Calculated properties

In experiments on NiTiO3 (R-3), the saturation moment per atom is 0.446 μB (in a saturating field, 1.5 K, pulsed-field magnetisation). At the PBE+U level, ilmenite NiTiO3 in #148 shows a magnetic moment per atom of 0.00 μB per atom. According to RPBE, cubic Sr2NiMoO6 has a magnetic moment per atom of 0.20 μB per atom. According to DFT (PBE), rhombohedral BiRuLa2O6 in #146 (at 10 GPa) has a magnetic moment per atom of 0.10 μB per atom. At the DFT (PBEsol) level, monoclinic FeNiO2 in #12 (uniaxially strained by -2.25% along [010], zero transverse strain) shows a magnetic moment per atom of 0.00 μB per atom. At the DFT (r2SCAN) level, tetragonal CrN in #139 (+0.75% [110]/[001] shear strain) shows a magnetic moment per atom of 0.00 μB per atom. According to PBE+U, monoclinic MnZn2Bi2O8 in #14 has a magnetic moment per atom of 0.21 μB per atom. According to PBE+U, monoclinic Cu3Cr2NiO6 in #12 has a magnetic moment per atom of 0.58 μB per atom. According to DFT (PBE), tetragonal LaCo3Si in #129 has a magnetic moment per atom of 0.00 μB per atom. At the DFT (PBE) level, monoclinic VCo4Ni3Al18 in #8 shows a magnetic moment per atom of 0.00 μB per atom. According to DFT (PBE), tetragonal La3TiAl2O9 in #123 has a magnetic moment per atom of 0.05 μB per atom. According to rev-vdW-DF2, orthorhombic FePtO3 in #63 (at 4 GPa) has a magnetic moment per atom of 0.80 μB per atom. According to DFT (PBE), a free-standing 2D crystal of CrOI (remark: not the ground state) has a magnetic moment per atom of 1.00 μB per atom. At the DFT (r2SCAN) level, Sr5Co2RuO10 in I4/mmm shows a magnetic moment per atom of 0.17 μB per atom. At the DFT-LDA level, orthorhombic CuCoPtNi in #47 (biaxial ε∥ = +1.5%, (100) plane) shows a magnetic moment per atom of 0.65 μB per atom. According to DFT (PBEsol), tetragonal CdMnSe2 in #141 has a magnetic moment per atom of 0.00 μB per atom. According to MS2, orthorhombic Cu2Al2HfSnO8 in #44 has a magnetic moment per atom of 0.04 μB per atom.